Simulation summary

Formula & Space group & Case & Method & Remark & Result & measured \\
\hline
AgCuAlInTe₄ & I4̄ & - & HSE03 & - & cell volume per atom 31 Å^3/atom & - \\
NiAuSn₈ & C222 & - & LDA & - & electronic density of states near the Fermi level (within about 0.2 eV) 0.426 states/eV per atom & - \\
Cr₃AlN₂ & P6₃/mmc & using the Ti₃AlN₂ cell parameters & LDA & - & net magnetization 0.8 μB per atom & - \\
Rb₂VBr₂I₄ & I4/mmm & - & HSE06 & - & net magnetization 0.1 μB per atom & - \\
Pb₃BeSSe₃ & Cm & - & LDA & doubtful: it includes the strain energy of another functional's geometry & ΔHf -0.5 eV/atom & - \\
Ti₂WMn₃ & P4/mmm & - & BEEF-vdW & - & ΔHf -0.2 eV/atom & - \\
high-pressure cubic PdF₂ & - & - & r2SCAN & - & ΔHf -1.3 eV/atom & formation enthalpy = -1.71 eV/atom (cubic (fluorite-type)) \\
Y₂Hf₃NbRh₆ & I4mm & - & PET-OMat-S (machine-learned potential) & - & ΔHf -0.8 eV/atom & - \\
Hf₄TiAl₃ & Fmmm & - & r2SCAN & - & ΔHf -0.3 eV/atom & - \\
In₄Se₅S₃ & Cm & Cm configuration, 33% heteroatomic pairs & LDA & doubtful: it includes the strain energy of another functional's geometry & energy relative to the Cm ordering with 44% unlike pairs -0.581 meV atom⁻¹ & - \\
Mg₃Be₂Se₄Te & Imm2 & - & PBEsol & - & directional harmonic mean hole mass ⟨1/mh*⟩⁻¹ 0.566 m₀ & - \\
RuZn & P4/mmm & using the FeZn cell parameters & vdW-DF-cx+SOC & - & electronic density of states near the Fermi level (within about 0.2 eV) 1.216 states/eV per atom & - \\
TiV₄Mo & F4̄3m & - & PET-OMat-S (machine-learned potential) & - & cell volume per atom 15 Å^3/atom & - \\
Cs₂LiLuI₆ & P4/mmm & P4/mmm configuration, 33% heteroatomic pairs & HSE06 & - & ΔE relative to the Fm3̄m configuration 55.93 meV atom⁻¹ & - \\
In₃AlN₃Sb & P3m1 & - & PBEsol & - & cell volume per atom 18 Å^3/atom & - \\
Cu₂GaAlSe₄ & Aem2 & +1.2% equibiaxial strain in (001) & LC-ωPBE & - & calculated Eg (direct) 5.522 eV & - \\
Hf₂Zr₂C₂SeS & P3m1 & P3m1 configuration, 37% heteroatomic pairs & r2SCAN-L & - & electronic density of states near the Fermi level (within about 0.4 eV) 0.225 states/eV per atom & - \\
VTe & Cmcm & - & vdW-DF-cx & - & maximum local spin moment 2.004 Bohr magnetons & - \\
Hf₂FeSi & Cmcm & - & PBEsol & - & lattice parameter a 3.254 Å; cell parameter along the b axis 18.91 Å; lattice parameter c 4.137 Å; ρ 11.50 g cm⁻³; average distance from each atom to its closest neighbor 2.560 Å & - \\
Sn₃Ge₁₂Pb & P3m1 & under uniaxial strain of -1% in the [112̄0] direction & r2SCAN & - & cell volume per atom 26 Å^3/atom & - \\
BiSb₃S₃Te₃ & Pm & - & rMS-RPBEl & doubtful: it includes the strain energy of another functional's geometry & ΔHf -0.1 eV/atom & - \\
Ca₂Au₄GaGe₃ & P4̄m2 & at 4 GPa & PBEsol & - & calculated band-gap energy 0.0 eV & - \\
Cu₄LiAl & C2/m & - & HSE06 & - & electronic density of states near the Fermi level (within about 0.2 eV) 0.238 states/eV per atom & - \\
Ta₂GaC MAX phase & P6₃/mmc & - & PBEsol & - & electronic density of states near the Fermi level (within about 0.2 eV) 0.380 states/eV per atom & - \\
HfTi₂PdNi₃P₄ & Pm & -2% equibiaxial strain in (001) & MGGAC & - & electronic density of states near the Fermi level (within about 0.4 eV) 0.314 states/eV per atom & - \\
Zn2Hg2SSe3 & P-421m & - & LDA & - & calculated band-gap energy 0.0 eV & - \\
CoTi3Cu4 & P4mm & +1.8% shear strain between [110] and [001] & r2SCAN & - & calculated band-gap energy 0.0 eV & - \\
Hf₅Ga₂C₃ & R3̄m & -0.8% equibiaxial strain in (101̄0) & r2SCAN & - & cell volume per atom 15 Å^3/atom & - \\
InGa2Se3 & C2/m & - & r2SCAN+D3(BJ) & - & cell volume per atom 26 Å^3/atom & - \\
Hf₄SnS₄Se₆ & P3m1 & under uniaxial strain of +2% in the [11̄00] direction & HSE06 & - & calculated Eg (direct) 1.696 eV & - \\
C₄H₈N₂O₄ & C2/m & - & HSE06+D3 & - & lattice parameter a 8.019 Å; cell parameter along the b axis 10.46 Å; lattice parameter c 4.219 Å; ρ 1.480 g cm⁻³; average distance from each atom to its closest neighbor 1.125 Å; β (conventional cell) 110.0 ° & a = 8.205, b = 10.506, c = 4.146 Å (X-ray diffraction, on the paper's own axes) \\
Mn₃GaVSe₈ & R3m & - & MACE-MPA-0 (machine-learned potential) & - & lowest ω_opt(Γ) (< 0 if imaginary) 70.50 cm^-1 & - \\